DFT results

monoclinic Ca2FeN2 (C2/m, monoclinic); r2SCAN; magnetisation 0.00 T
trigonal MnVAsO6 (P312, trigonal); r2SCAN+U; theoretical least direct gap 0.77 eV
VMoO3F (Amm2); r2SCAN+U; net moment 0.67 μB per atom
tetragonal Fe2AlB2 (P4/mbm, tetragonal); r2SCAN; volume 8.8 Å³ per atom [lab value: Fe2AlB2 (Cmmm): volume = 9.28 Å³/atom (diffraction)]
tetragonal diiron arsenide; r2SCAN; largest atomic moment 2.91 μB; magnetisation 0.98 T [lab value: ordered moment = 2.05 μB (Cu2Sb type, for Fe, site M(II))]
TlLuSe2 (R-3m); r2SCAN+rVV10; energy of formation -1.53 eV per atom
tetragonal NaNi2S2 (I4/mmm, tetragonal); r2SCAN; volume 16.3 Å³ per atom
monoclinic BaPbP2Se6 (Pc, monoclinic); HSE06; theoretical band gap 2.61 eV
V2Fe4ZnSn (P4/mmm); r2SCAN; volume 13.6 Å³ per atom
trigonal RbLiSb2O6 (P-31m, trigonal); r2SCAN+rVV10; volume 15.8 Å³ per atom
LiCuThSe3 (Cmcm); HSE06; energy of formation -1.34 eV per atom
cubic HfFeRh2 (Fm-3m, cubic); r2SCAN (remark: the magnetic order is undecided); largest atomic moment 3.39 μB; magnetisation 0.76 T; size of the spin polarisation at Fermi level 71 %; lead of parallel spins over the best other order 1.8 meV per magnetic atom